HfTaCSi (R3m), at 10 GPa; PBEsol; volume 13.8 Å³/atom
MgInB2C2 (Pmm2); LDA; volume 11.5 Å³/atom
RbLiTa$_2$O$_6$ (rubidium lithium tantalum oxide) (P4/mmm); SevenNet-l3i5 (machine-learned potential); volume 13.0 Å³/atom
Cu-Sn compound Cu$_3$Sn (P6$_3$/mmc); r2SCAN+D3(BJ)-ATM; volume 13.9 Å³/atom [experiment: Cu3Sn (Cmcm): volume 14.28 Å³/atom (293 K, diffraction)]